Simulation summary

compound, symmetry, case, experiment, theory, remark, highest Γ-point phonon frequency [cm⁻¹]
Hf3W3Ge2Si, P-62m, on the lattice of Ti3W3Ge2Si, -, PBEsol, without LO-TO splitting, 489
SrCaMgAsBi, "Cmc2₁, orthorhombic", -, -, r2SCAN, without LO-TO splitting, 264
MnCu₂Al, "Fm3̄m, cubic", on the lattice of MnNi2Al, -, r2SCAN, without LO-TO splitting, 324
indium antimonide-IV, "Cmcm, orthorhombic", +2.4% uniaxial strain along [001], "unstrained InSb (zinc blende, F-43m): highest zone-centre phonon = 180 cm⁻¹ (Raman spectroscopy)", MACE-MPA-0 (machine-learned potential), doubtful: it relaxed to a cell whose proportions differ from the given one's by over 8%; without LO-TO splitting, 130